Computed values

r²SCAN+rVV10 predicts that PbSb2O6-type CaSb2O6 has an average volume per atom of 13.2 Å3/atom. As measured, it has a volume of 13.27 Å³/atom (294 K, diffraction).

DFT-r2SCAN gives TbPdAl in P-62m an average volume per atom of 19.8 Å3/atom.

DFT-r2SCAN gives SrTaF7 in P21/m an average volume per atom of 13.1 Å3/atom.

DFT-PBEsol predicts that Y3NiGe2 in Pnma has an average volume per atom of 21.6 Å3/atom.

DFT-r2SCAN predicts that Mg2Ga4Si5O18 in Cccm has an average volume per atom of 13.9 Å3/atom.

DFT-r2SCAN gives MnCoP2 in Pmc21 an average volume per atom of 11.7 Å3/atom.

DFT-r2SCAN predicts that Ca2Pd2Ge in C2/c has an average volume per atom of 21.2 Å3/atom.

MS2 predicts that YTa3O9 in P21/m has an average volume per atom of 11.6 Å3/atom.